DFT results

Ba2SrCaTi4O12 (I4/mmm, no. 139), +2% biaxial (110) strain at constant perpendicular cell length / rigid-ion Morse (force field) / energy relative to the unstrained cell: 10.46 meV/atom / mean in-plane stress, positive in tension: 6.472 GPa
Ag6GaAlF12 (R-3m, no. 166) / GGA-PBEsol / mean electron mass: 0.50 electron masses
CdSn3O4, freestanding sheet, uniaxial strain ε_yy = -1%, y in-plane and ⊥ shortest lattice vector / DFT-LDA (remark: doubtful) / ionization potential: 4.49 eV
SiGe (P-6m2) / GFN1-xTB (tight binding) / volume: 23.0 Å³ per atom
TaVO5 (Pmn21, no. 31) / GGA-PBEsol (remark: doubtful) / mean electron mass: 2.48 electron masses
CaTmCo7 (R-3m, no. 166) / GGA-PBE / volume: 14.3 Å³ per atom
SiGeO4 (I41md, no. 109), under uniaxial strain of -1% in the [001] direction / PET-MAD-S 1.6 (machine-learned potential) / energy relative to the unstrained cell: 1.438 meV/atom / uniaxial stress, positive in tension: -5.459 GPa
Au2O3 (Fdd2, no. 43) / AM05 / volume: 13.1 Å³ per atom [experimental value: volume 12.95 Å³/atom (diffraction)]
PbGe3Se8 (Cmmm, no. 65) / GGA-PBEsol / volume: 24.9 Å³ per atom
SnPbZr2O6 (Pmm2, no. 25) / GGA-PBE / volume: 14.9 Å³ per atom
In2Ga8As5Sb5 (Cm, no. 8), under biaxial strain of +2% in the (001) plane / GGA-PBEsol / lattice constant a: 35.27 Å / lattice constant b: 4.317 Å / lattice constant c: 7.207 Å / density: 5.379 g/cm³ / mean distance to the nearest neighbour: 2.545 Å / shortest distance from As to its first shell of neighbours: 2.460 Å
Sn2Si7C (P1), +1.2% biaxial strain in the (001) plane / PW91 / calculated band gap: 0.00 eV